We ran PBE+SOC on palladium [Fm-3m] and found that its density of states within about 0.2 eV of the Fermi energy is 2.063 states/eV per atom and its mean Fermi speed is 2.882 10⁵ m/s.

When ordered Hg0.5Zn0.5S [R3m] (+3% biaxial strain in (0001), no Poisson relaxation) is calculated with HSE06@PBE, the calculated band gap is 1.2 eV.

When Ti2HfCN2 [I4/mmm] (-3% uniaxial deformation along [001]) is calculated with r2SCAN, the density of states within about 0.2 eV of the Fermi energy is 0.343 states/eV per atom, the strain energy E_s is 18.89 meV/atom and the tension-positive uniaxial stress is -20.38 GPa.

When MgHfSi2O7 [C2] (-3% uniaxial deformation along [010]) is calculated with MACE-MPA-0 (machine-learned potential), the volume per atom is 12 A^3/atom.

When PbZrS3 [Pnma] (-3.6% (010) biaxial strain) is calculated with PBE, the length of lattice vector a is 8.992 Å, the lattice parameter b is 3.868 Å, the c-axis lattice parameter is 13.57 Å, the ρ is 5.554 g/cc, the ⟨d_NN⟩ is 2.584 Å and the distance from sulfur to the closest atom in its first coordination shell is 2.495 Å. Experiment gives PbZrS3 (Pnma) a = 9.013, b = 3.766, c = 13.924 Å (diffraction, on the paper's own axes).

When Au2Ag3Zn3 [P4mm] is calculated with PBEsol, the ρ is 12.10 g/cc, the ⟨d_NN⟩ is 2.729 Å, the length of lattice vector a is 4.002 Å, the c-axis lattice parameter is 7.833 Å and the ⟨d_NN⟩ (Zn site, 12-fold coordination) is 2.778 Å.

We ran r2SCAN+D3(BJ) on Cu2ZnPbS4 [Pmn2_1] (remark: doubtful: it includes the strain energy of another functional's geometry) and found that its heat of formation is -0.5 eV per atom.

We ran BLYP on Sc2PBr3 [P4/mmm] and found that its volume per atom is 27 A^3/atom.

When stannite CuZn2GaS4 (-1% uniaxial deformation along [001]) is calculated with PBEsol, the conduction-band effective mass is 0.15 m₀.

We ran PBE0@PBE on Mg2CdZnO4 [P3m1] (+2.25% shear strain between [1-100] and [0001]) and found that its calculated band gap is 3.1 eV.

When 2H delafossite copper gallium oxide is calculated with LDA, the volume per atom is 11 A^3/atom. Measurements on CuGaO2 (R-3m) find a volume of 11.32 Å³/atom (diffraction).

We ran PBEsol on w-indium nitride (remark: without LO-TO splitting) and found that its top zone-centre optical mode is 560 1/cm. In the lab, InN (F-43m) shows a highest zone-centre phonon of 457 cm⁻¹ (film, Raman scattering).